antifluorite Li2S (space group Fm-3m) by DFT (PBEsol) -> volume 15.1 Å³ per atom [expt.: volume 15.62 Å³/atom (diffraction)]
BaCu (space group P6_3/mmc) by DFT (r2SCAN) -> density of states within about 0.2 eV of the Fermi level 0.664 states/eV per atom
Ge3SSeTe (space group Cm), neutral S interstitial, under -1.5% of biaxial strain in the (11-20) plane, 24-atom cell, from the pure elements by DFT (PBE) -> defect formation energy 1.69 eV
NaTiNBr (space group R3m), sulfur at the bromine position (SBr), with 14.3% sulfur by DFT (PBE) -> density of states within about 0.4 eV of the Fermi level 0.397 states/eV per atom, spin polarisation near the Fermi level 17.11 %, net spin moment of the cell 2.236 μB, largest spin moment on one atom 0.379 μB
P (space group Cmce) by DFT (r2SCAN) -> density of states within about 0.4 eV of the Fermi level 0.053 states/eV per atom
TiNbO4 (space group Cmmm), neutral missing titanium atom (VTi), supercell size: 24 atoms by DFT (LDA) -> mean outward shift of the defect site's first shell of neighbours 0.176 Å, largest shift of a host atom 0.217 Å
HfTiN (space group Cmmm) by MACE-MPA-0 (machine-learned potential) -> shear modulus (Hill average) 110.0 GPa, Young's modulus (Hill average) 280.9 GPa
(101)-oriented Bi2O2Se surface (space group I4/mmm), 11.1 Å thick layer by DFT (PBEsol) -> mean distance to the nearest neighbour 2.359 Å, distance between the film's outermost nuclei 9.620 Å, shortest distance between two atoms 2.163 Å
(100)-oriented SrLaBi surface (space group I4/mmm), 4.9 Å thick layer by DFT (PBE) -> density of states within about 0.2 eV of the Fermi level 2.054 states/eV per atom
HfSnGe4Si2O16 (space group Cm) by DFT (PBEsol) -> energy of formation -2.20 eV per atom
AgInAsCl (space group I2_12_12_1) by DFT (PBEsol) -> calculated gap between filled and empty levels 0.152 eV
purple plague (Al2Au) (space group Fm-3m), (111) surface, 17.3 Å thick layer by DFT (LDA) -> work function 4.59 eV
(11-20)-oriented HgZnTe2 surface (space group P3m1), 6.7 Å thick layer by PBE+D3 -> electron affinity 3.68 eV
CsRb, (010)-oriented film, thickness: approx. 13 Å, indexing: ordered cell, substitution: K for outermost Cs by DFT (PBEsol) -> mean distance to the nearest neighbour 4.829 Å, height between the outermost atoms 8.212 Å, distance from a replaced site to the nearest atom of the rest of the film 4.736 Å
In2Ga2SbP3 (space group Cmm2) by DFT (r2SCAN) -> volume 25.0 Å³ per atom
beta-TaNO (space group P21/c), (001) surface, 5.1 Å film by DFT (PBE) -> electron affinity 4.58 eV
(11-20)-oriented LiAgCl2 surface (space group R3m), 4.0 Å thick layer by DFT (r2SCAN) -> calculated band gap 3.84 eV
Ge5Si (space group Imm2) by PET-MAD-S 1.6 (machine-learned potential) -> volume 22.4 Å³ per atom
ZnCdAl4O8 (space group F-43m), neutral hydrogen interstitial (H_{i}), supercell size: 28 atoms by DFT (LDA) (remark: doubtful) -> net spin moment of the cell 0.000 μB, largest spin moment on one atom 0.000 μB
r-BN, 2D form, 3 monolayers by DFT (r2SCAN) -> mean electron mass 0.48 electron masses
C54 TiSi2 (space group Fddd) by rev-vdW-DF2 -> density of states within about 0.4 eV of the Fermi level 0.362 states/eV per atom
Ta3CN2 (space group Amm2) by rev-vdW-DF2 -> density of states within about 0.2 eV of the Fermi level 0.220 states/eV per atom
CsRbSnBr6 (space group F-43m) by DFT (LDA) -> volume 31.8 Å³ per atom
TiVSi4 (space group Amm2), (010) surface, 5.1 Å film by DFT (LDA) -> density of states within about 0.2 eV of the Fermi level 0.744 states/eV per atom
beta-GaSe (space group P63/mmc), sheet, 3 layers by DFT (r2SCAN) -> electron affinity 3.69 eV [expt.: GaSe (phase not stated): electron affinity 3.35 eV]
(100)-oriented ZrPtSi2 surface (space group Pmn2_1), 8.1 Å thick layer by WC (remark: doubtful: it includes the strain energy of another functional's geometry) -> surface energy 1.43 J/m²
Mo2WS6 (space group Cm) by PBE+D3(BJ) -> mean distance from Mo to its 6 nearest neighbours 2.402 Å, mean distance from W to its 6 nearest neighbours 2.401 Å
InGaSc2O6 (space group R3) by DFT (PBE) -> energy of formation -2.57 eV per atom
Mo4Se5S3 (space group Cm) by HSE06@PBE -> calculated band gap 1.35 eV
In2GaAs3 (space group I-4m2), neutral arsenic self-interstitial (As_{i}), supercell size: 30 atoms by DFT (PBEsol) -> largest shift of a host atom 0.957 Å
Zn3SSeTe (space group P3m1), neutral Te-on-Se antisite, 24-atom cell, from the pure elements by PET-OMat-S (machine-learned potential) -> defect formation energy 0.59 eV
TiHfCN (space group R3m), neutral missing nitrogen atom (VN), 28-atom simulation cell, with respect to the elemental phases by DFT (r2SCAN) -> defect formation energy 3.27 eV